First-principles data

We ran PBEsol on a 2D form of Hf2Se3S (uniaxial Δa/a0 = -1.6%, with a the shortest lattice vector) and found that its lattice constant a is 3.626 Å, its lattice constant b is 6.386 Å, its mean distance to the nearest neighbour is 2.588 Å, its height between the outermost atoms is 3.209 Å, its shortest distance from Se to its first shell of neighbours is 2.643 Å and its longest distance from Se to its first shell of neighbours is 2.665 Å.

When paraelectric lithium niobate [R-3c, rhombohedral] (biaxially strained by +0.5% in the (0001) plane) is calculated with PBE, the lattice constant a is 5.248 Å, the lattice constant c is 13.73 Å, the density is 4.497 g/cm³, the mean distance to the nearest neighbour is 1.999 Å, the shortest distance from Li to its first shell of neighbours is 2.005 Å and the longest distance from Li to its first shell of neighbours is 2.005 Å. Measurements on unstrained LiNbO3 (R-3c) find a = 5.138, c = 13.499 Å (diffraction). Measurements on unstrained LiNbO3 (R3c) find a density of 4.7 g/cm³ (single crystal, Li-deficient).

We ran PBE on trigonal InAl5Sb6 [P31m, trigonal] and found that its lattice constant a is 7.686 Å, its lattice constant c is 7.307 Å, its density is 4.355 g/cm³, its mean distance to the nearest neighbour is 2.708 Å, its shortest distance from Al to its first shell of neighbours is 2.680 Å and its longest distance from Al to its first shell of neighbours is 2.713 Å.

When orthorhombic Al4P3As [Amm2, orthorhombic] is calculated with LDA, the lattice constant a is 3.884 Å, the lattice constant b is 7.768 Å, the lattice constant c is 10.98 Å, the density is 2.764 g/cm³, the mean distance to the nearest neighbour is 2.367 Å and the shortest distance from As to its first shell of neighbours is 2.410 Å.

We ran r2SCAN on La2MgIn9 [P-3m1] (-3% biaxial strain in the (0001) plane) and found that its lattice constant a is 6.438 Å, its lattice constant c is 8.434 Å, its density is 7.324 g/cm³, its mean distance to the nearest neighbour is 3.197 Å, its shortest distance from La to its first shell of neighbours is 3.226 Å and its longest distance from La to its first shell of neighbours is 3.444 Å.

We ran PBEsol on Ge3Sn2SiN8 [Pm] (+2% uniaxial strain along [100]) and found that its lattice constant a is 8.334 Å, its lattice constant b is 3.148 Å, its lattice constant c is 8.232 Å, its density is 5.253 g/cm³, its mean distance to the nearest neighbour is 1.837 Å and its shortest distance from Ge to its first shell of neighbours is 1.828 Å.

When trigonal NiTeSe [P3m1, trigonal] (-1% axial strain in the [0001] direction) is calculated with PBEsol, the lattice constant a is 3.703 Å, the lattice constant c is 4.856 Å, the density is 7.637 g/cm³, the mean distance to the nearest neighbour is 2.457 Å, the shortest distance from Se to its first shell of neighbours is 2.422 Å and the longest distance from Se to its first shell of neighbours is 2.422 Å. In experiments on unstrained NiTeSe (kitkaite, hexagonal, P-3m1), the density is 7.19 g/cm³.

We ran PBE on 8H-silicon carbide and found that its lattice constant a is 3.100 Å, its lattice constant c is 20.27 Å, its density is 3.156 g/cm³, its mean distance to the nearest neighbour is 1.898 Å, its shortest distance from C to its first shell of neighbours is 1.898 Å and its longest distance from C to its first shell of neighbours is 1.906 Å. Experiment gives it a = 3.079, c = 20.147 Å (8H). Experiment gives SiC (phase not stated) a density of 3.21 g/cm³ (platelets).

When tetragonal Mn4GaP8 [I41/a, tetragonal] is calculated with PBE, the lattice constant a is 12.48 Å and the lattice constant c is 4.945 Å.

When monoclinic InLiO [C2/m, monoclinic] is calculated with PBEsol, the lattice constant a is 6.352 Å, the lattice constant b is 7.529 Å, the lattice constant c is 8.439 Å, the density is 4.676 g/cm³, the mean distance to the nearest neighbour is 1.978 Å and the β of the conventional cell is 104.2 °.

When Ba2BiNbO6 [I4/m] is calculated with r2SCAN, the lattice constant a is 6.028 Å, the lattice constant c is 8.677 Å, the density is 7.084 g/cm³ and the mean distance to the nearest neighbour is 2.188 Å.

We ran PBE on rhombohedral Hf6Mn16GeSi6 [R3m, rhombohedral] and found that its lattice constant a is 8.216 Å and its lattice constant c is 20.11 Å.